We ran r2SCAN+D4 on AlGaMgSe4 [I-4] (at 4 GPa) and found that its computed band gap Eg is 3.0 eV.
We ran DFT-PBE on MnCrGe [Ima2] and found that its formation energy per atom is 0.0 eV per atom.
We ran Tersoff (force field) on Ge3Si [P-3m1] (-0.8% uniaxial strain along [0001]) and found that its average volume per atom is 22 A^3/atom.
We ran SevenNet-0 (machine-learned potential) on In6P5As [C222] (-2.4% biaxial strain in the (001) plane) and found that its strain energy is 8.976 meV per atom and its mean in-plane stress σ∥ (positive = tensile) is -2.244 GPa.
When Sn3Cu8Ni [I-4m2] is calculated with DFT-r2SCAN (remark: doubtful: it includes the strain energy of another functional's geometry), the formation energy per atom is 0.0 eV per atom.
When AlBN2 [R3m] (-1% biaxial strain in the (0001) plane) is calculated with HSE06@PBE, the computed minimum vertical band gap is 5.327 eV.
We ran rev-vdW-DF2 on Sc2Ge2Te5 [P-3m1] (+3% biaxial strain in the (0001) plane) and found that its unit cell dimension a is 4.293 angstrom, its c-axis length is 16.70 angstrom, its crystallographic density Dx is 5.440 g/cm³, its average nearest-neighbor distance is 2.945 angstrom, its shortest bond length from Te to its first coordination sphere is 2.866 angstrom and its maximum distance from Te to its first-shell neighbors is 3.098 angstrom.
When Ga6Al2TeSe7 [P3m1] (+1% biaxial strain in the (10-10) plane, other dimensions held) is calculated with r2SCAN+D3(BJ), the electron effective mass m* is 0.49 m_e.
We ran DFT-HSE06 on Sn4Ge2SeTe5 [P3m1] (+3% biaxial strain in the (0001) plane) and found that its computed minimum vertical band gap is 0.599 eV.
We ran optB88-vdW on MgSn3Cd2O6 [P4mm] (at 4.5 GPa) and found that its electron effective mass m* is 1.42 m_e.
We ran DFT-PBE on TiNaTeSe [R3m] (at 8 GPa) and found that its density of states within about 0.2 eV of the Fermi energy is 0.621 states/eV per atom and its Fermi velocity averaged over the Fermi surface is 3.224 10⁵ m/s.
When wurtzite BeTe (-2.25% biaxial strain in the (0001) plane, other dimensions held) is calculated with DFT-PBEsol, the static dielectric constant κ is 8.
When Mo2SSe3 [P3m1] (+2% biaxial strain in the (0001) plane) is calculated with r2SCAN+D3(BJ), the average volume per atom is 20 A^3/atom.
We ran PET-OMAD-S (machine-learned potential) on In7PAs3Sb3 [Imm2] (-2% biaxial strain in the (001) plane) and found that its strain energy is 4.705 meV per atom and its mean in-plane stress σ∥ (positive = tensile) is -1.241 GPa.
As measured, ZrO2 (Pca21) has a volume of 11.28 Å³/atom (diffraction). We ran DFT-PBE on polar orthorhombic ZrO2 (remark: doubtful) and found that its average volume per atom is 12 A^3/atom.
We ran DFT-HSE06 on CsH2PO4 [P21/m] (-4.5% uniaxial strain along [001]) and found that its computed minimum vertical band gap is 7.301 eV.
When a nanosheet of ZnCdCl4 is calculated with rSCAN, the computed minimum vertical band gap is 4.641 eV.
When SnAgNaBaSe4 [C2] (at 2 GPa) is calculated with DFT-r2SCAN, the computed band gap Eg is 1.1 eV.
We ran DFT-PBEsol on a nanosheet of In2SeS (remark: doubtful) and found that its ionization potential is 6.1 eV.
We ran DFT-r2SCAN on Zn2CdS3 [P3m1] (-2.4% uniaxial strain along [1-100]) and found that its electron effective mass m* is 0.19 m_e.
Experimentally, FeSi (P213) has a smallest direct gap of 0.07 eV (cubic FeSi (B20), single crystal, 7 K, spectroscopic ellipsometry). We ran DFT-HSE06 on ε-FeSi (remark: doubtful: the step to a band edge, which was taken from another method's bands, may not hold here) and found that its computed minimum vertical band gap is 1.468 eV.
When AlCo4Si [P-6m2] is calculated with DFT (LDA) (remark: doubtful: it includes the strain energy of another functional's geometry), the formation energy per atom is -0.3 eV per atom.
When Ir3CoHf4Sb4 [P-43m] (+3% uniaxial strain along [111]) is calculated with DFT-r2SCAN, the unit cell dimension a is 6.261 angstrom, the crystallographic density Dx is 12.44 g/cm³, the average nearest-neighbor distance is 2.662 angstrom, the shortest bond length from Ir to its first coordination sphere is 2.698 angstrom, the maximum distance from Ir to its first-shell neighbors is 2.779 angstrom and the ⟨ε⊥⟩ is -0.823 %.
When ScLuN2 [C2/m] is calculated with DFT-PBE, the average distance from the Lu site to its 6 nearest neighbors is 2.338 angstrom.
We ran DFT-PBE on GaInZn2O5 [P6_3/mmc] and found that its average volume per atom is 12 A^3/atom.
When Ti2LuLaO6 [P4/mmm] (on the lattice of LaLuAl2O6) is calculated with DFT-PBE, the density of states within about 0.2 eV of the Fermi energy is 0.346 states/eV per atom.
When Hf3V2N5 [Immm] (on the lattice of Hf3Zr2N5) is calculated with DFT (LDA) (remark: doubtful), the spin polarisation of the electronic states near the Fermi level is 15.30 % and the max. atomic spin moment ms is 0.432 μB.
We ran PBE+U on GdMgGe2 [I4_1/amd] and found that its max. atomic spin moment ms is 6.940 μB.
We ran r2SCAN+D4 on Rh2O3(II)-type In2O3 (remark: doubtful: it includes the strain energy of another functional's geometry) and found that its energy per atom referenced to the Ia-3 structure is 33.14 meV per atom.
We ran DFT-PBE on a nanosheet of Sn3GeSe4 (remark: doubtful) and found that its E_vac − E_CBM is 3.4 eV.
When a nanosheet of Ge2SSe (-1.2% biaxial strain in its plane) is calculated with PBE0@PBE, the E_vac − E_CBM is 2.8 eV.
When InAg7O4 [C2/m] (+1.5% biaxial strain in the (001) plane) is calculated with DFT-PBEsol, the strain energy is 0.391 meV per atom and the mean in-plane stress σ∥ (positive = tensile) is 0.244 GPa.